First-principles data

1. ZnSiO3 (space group Imm2), +1% biaxial strain in the (010) plane: PBEsol distance from oxygen to the furthest atom in its first coordination sphere 2.027 Å, out-of-plane strain normal to (010) -0.644 %
2. Mo6CuPt (space group Pm-3): PBEsol formation enthalpy 0.0 eV per atom
3. CaAl2SnO6 (space group R32), P = 10 GPa: PBEsol volume per atom 10 Å^3/atom
4. HfGeSi2O8 (space group P3): MACE-MPA-0 (machine-learned potential) (remark: without LO-TO splitting) highest Γ-point phonon frequency 1098 1/cm
5. BiAlO3 (space group R3m): GLLB-SC (remark: doubtful) directional harmonic mean hole mass ⟨1/mh*⟩⁻¹ 1.119 m_0
6. LaYAl2O6 (space group I-42m), -0.8% (001) biaxial strain: MACE-MPA-0 (machine-learned potential) volume per atom 11 Å^3/atom
7. rutile-type zirconia: HSE06@PBE calculated Eg 5.5 eV; vs measured: ZrO2 (phase not stated): band gap 5.68 eV
8. InGaNAs (space group Pm), +0.5% (001) biaxial strain: PBE density of states within about 0.4 eV of the Fermi energy 0.113 states/eV per atom, E_strained − E_unstrained 0.410 meV/atom, mean in-plane normal stress in the tension-positive convention 0.742 GPa
9. TaMo2W4Al (space group P4/mmm): r2SCAN density of states within about 0.2 eV of the Fermi energy 0.722 states/eV per atom
10. TiMoS2Se2 (space group P3m1), +4.5% (0001) biaxial strain: rVV10 volume per atom 22 Å^3/atom
11. LiFeS2O8 (space group C2/m), P = 2 GPa: PBE+U largest atomic spin magnetic moment 4.254 Bohr magnetons; vs measured: LiFeS2O8 (P21/c) at ambient pressure: ordered moment 4.33 μB (for Fe, 1.85 K, neutron powder diffraction)
12. FeO (space group I-4m2), at 6 GPa: PBE+U net magnetic moment μ 0.0 μ_B/atom
13. BaSrRu2O6 (space group Imm2): PBE (remark: doubtful: it includes the strain energy of another functional's geometry) formation enthalpy -1.7 eV per atom
14. GaBAs2 (space group P-6m2): LDA calculated Eg 0.3 eV
15. Ga2AlAs3 (space group C222): GFN1-xTB (tight binding) longitudinal sound speed in the polycrystalline material 4.565 km s⁻¹, isotropic aggregate VS 2.480 km s⁻¹, θD from elastic constants 288.8 K
16. Sn2S3Se (space group Imm2): MACE-MPA-0 (machine-learned potential) formation enthalpy -0.4 eV per atom